CuLiO [Cmme] | DFT-PBE | formation energy per atom: -1.1 eV atom⁻¹ [lab value: CuLiO (I4/mmm): formation enthalpy -391.1 kJ/mol (powder, 298 K, HCl solution calorimetry at room temperature)]
MgPbSeTe [R3m] | PET-MAD-S 1.6 (machine-learned potential) | formation energy per atom: -0.9 eV atom⁻¹
cubic Mn2O3 | DFT-PBE (remark: doubtful: it includes the strain energy of another functional's geometry) | formation energy per atom: -1.7 eV atom⁻¹ [lab value: formation enthalpy -957 kJ/mol (Sc2O3 type, 298 K)]
RbBiTe2 [P63/mmc] | WC | formation energy per atom: -0.7 eV atom⁻¹
GaSc2N3 [P-3m1] | PET-OMat-S (machine-learned potential) | formation energy per atom: -1.3 eV atom⁻¹
ordered Mg0.5Zn0.5SnO3 [Pmc21] | DFT-r2SCAN (remark: doubtful: it includes the strain energy of another functional's geometry) | formation energy per atom: -2.0 eV atom⁻¹
InAu2Sb [P21/m] | AM05 (remark: doubtful: it includes the strain energy of another functional's geometry) | formation energy per atom: -0.1 eV atom⁻¹
ZnGeO2 [Cmc21] | DFT (LDA) (remark: doubtful: it includes the strain energy of another functional's geometry) | formation energy per atom: -1.4 eV atom⁻¹
Ga2La [P6/mmm] | DFT-PBEsol | formation energy per atom: -0.7 eV atom⁻¹ [lab value: formation enthalpy -207.6 kJ/mol (298 K, direct synthesis calorimetry)]
GaIn5As6 [Cm] | DFT-PBE | formation energy per atom: -0.3 eV atom⁻¹
SnSi2 [Fm-3m] | DFT-r2SCAN | formation energy per atom: 0.9 eV atom⁻¹
P4O4SeTe [C2/m] | MACE-MPA-0 (machine-learned potential) (remark: doubtful: it includes the strain energy of another functional's geometry) | formation energy per atom: -0.7 eV atom⁻¹